Calculated properties

crystal  space group  case  theory  remark  maximum zone-center phonon frequency (no LO-TO splitting) [1/cm]  measured
ZrTe₂  P3̄m1  -  LDA  without LO-TO splitting  223  -
SrSn₂As₂  R3̄m  -0.8% (0001) biaxial strain  PBEsol  without LO-TO splitting  192  -
ScAuTi2O6  I-42m  -  MACE-MPA-0 (machine-learned potential)  without LO-TO splitting  758  -
tetradymite-type Sb₂SeTe₂  R3̄m  +3% (0001) biaxial strain  MACE-MPA-0+D3(BJ) (machine-learned potential)  without LO-TO splitting  170  unstrained Sb2SeTe2 (rhombohedral tetradymite-type, R-3m): highest zone-centre phonon 168 cm⁻¹ (300 K, polarised micro-Raman)
HgZnSeTe  Pmm2  -  PBEsol  without LO-TO splitting  185  -
LuGaO₃  C2/m  -  MACE-MPA-0 (machine-learned potential)  without LO-TO splitting  683  -
PbHgSeTe  P3m1  -  PBE+D3(BJ)  without LO-TO splitting  166  -
tetragonal KNbO₃  -  (001)-plane biaxial strain: +2.25%, cell clamped out of plane  LDA  without LO-TO splitting  534  unstrained KNbO3 (orthorhombic perovskite, Amm2): highest zone-centre phonon 600 cm⁻¹ (ceramic, 300 K, Raman)
LiCuCl₂  P4/mmm  -  PBEsol  without LO-TO splitting  246  -
Fe₂PtPd₉  P4/mmm  -  MACE-MPA-0 (machine-learned potential)  without LO-TO splitting  207  -
Zr₅CN₄  R3̄m  -  PET-MAD-S 1.6 (machine-learned potential)  without LO-TO splitting  554  -
BiPb₂NbO₆  Pmm2  -  SevenNet-l3i5 (machine-learned potential)  without LO-TO splitting  826  -